Computed values

ordered Ga₀.₂Al₀.₈N in Immm
functional: DFT-PBEsol
volume: 8.5 Å3/atom

ZnCdMg₄S₆ in P2/m
functional: PBEsol+D3(BJ)
calculated band gap: 1.54 eV

cubic potassium tantalum oxide, +2.4% shear strain between [001] and [110]
functional: rev-vdW-DF2
strain energy: 2.322 meV per atom
τ: 2.402 GPa

BaAg2SnS4 in I222, -3.6% uniaxial strain along [010]
functional: DFT-HSE06
a-axis lattice constant: 6.927 angstrom
b lattice parameter: 7.007 angstrom
length of lattice vector c: 8.348 angstrom
mass per unit volume: 4.918 g cm⁻³
average nearest-neighbor distance: 2.532 angstrom
shortest center-to-vertex distance in the Sn coordination polyhedron: 2.393 angstrom
measured: BaAg2SnS4 (I222): a = 6.854, b = 7.127, c = 8.117 Å (diffraction, on the paper's own axes); unstrained BaAg2SnS4 (orthorhombic, I222): density = 5.022 g/cm³ (X-ray density)

HfCu₂Ba₂Se₄S in Cm
functional: DFT-HSE06
remark: doubtful: it includes the strain energy of another functional's geometry
alloy formation enthalpy from the C2/m parent compounds Ba₂Cu₂HfS₅ and Ba₂Cu₂HfSe₅: 7.519 meV per atom

CClN in Pmmn, at 1.5 GPa
functional: PET-OMAD-S+D3(BJ) (machine-learned potential)
remark: without LO-TO splitting
highest-frequency Γ mode without LO–TO splitting: 2226 cm^-1
measured: CClN (Pmmn) at ambient pressure: highest zone-centre phonon = 2210 cm⁻¹ (polycrystal, 78 K, Raman)

Ta2NiIrPt2Zn2 in C222, +0.8% biaxial strain in the (001) plane
functional: DFT-r2SCAN
D(E) averaged from about 0.2 eV below to about 0.2 eV above E_F: 0.588 states/eV per atom
strain energy: 2.367 meV per atom
⟨σ_∥⟩ (tension positive): 3.242 GPa

CuHg2AlSe2S2 in Fmm2
functional: DFT (LDA)
calculated band gap: 0.00 eV

HfCu₂Sr₂Se₅ in C2/m
functional: DFT-r2SCAN
G_VRH: 26.82 GPa
Young's modulus E in the Hill approximation: 68.68 GPa
ν_H: 0.280
polycrystalline longitudinal elastic wave velocity v_l: 3.761 km s⁻¹
shear sound speed (polycrystalline): 2.078 km s⁻¹

Al₅NbTi₂ in Pmmm
functional: DFT-PBEsol
volume: 15.8 Å3/atom

SnVZr in I4/mmm
functional: DFT-r2SCAN
a-axis lattice constant: 3.937 angstrom
length of lattice vector c: 15.16 angstrom
mass per unit volume: 7.373 g cm⁻³
average nearest-neighbor distance: 2.802 angstrom

ZrSi₃C₄ in R3m
functional: mBEEF
calculated band gap: 1.41 eV